Simulation summary

Task: estimate the r²SCAN+rVV10+SOC result for As2S2Se in R-3m (lattice fixed to that of Sb2S2Se).
Answer: computed band gap 0.44 eV
Measurements on unstrained As2S2Se (amorphous) find an optical gap of 1.79 eV (298 K, photon energy where absorption coefficient is about 8 cm-1, optical transmission).

Task: estimate the hybrid DFT (HSE06) result for pyrochlore Sc2Si2O7 in Fd-3m (-3% biaxial strain in the (111) plane, other dimensions held).
Answer: computed band gap 5.77 eV

Task: estimate the hybrid DFT (HSE06) result for InGa2AlP4 in P-42m (+1% biaxial strain in the (001) plane, other dimensions held).
Answer: computed band gap 2.13 eV

Task: estimate the hybrid DFT (HSE06) result for InAl4N5 in Imm2 ((001) biaxial strain, ε = -3%).
Answer: computed band gap 3.43 eV
Measurements on Al0.8In0.2N (alloy, P63mc) find a band gap of 4.44 eV (film, in the basal plane, 300 K, spectroscopic ellipsometry).

Q: What does MN15-L give for MoAl2 in Cmmm (lattice fixed to that of TaAl2)?
A: The computed band gap is 0.00 eV.
As measured, unstrained MoAl2 (phase not stated) has a band gap of 0 eV (metallic, no gap).

Q: What does LAK give for TiPtNiZn in I-4m2 (under uniaxial strain of -2.25% in the [100] direction)?
A: The computed band gap is 0.00 eV.

Task: estimate the r²SCAN+rVV10 result for PtRh in P-6m2.
Answer: computed band gap 0.00 eV

Task: estimate the WC result for Sc2TiN3 in P-3m1 (lattice fixed to that of Sc2HfN3).
Answer: computed band gap 0.00 eV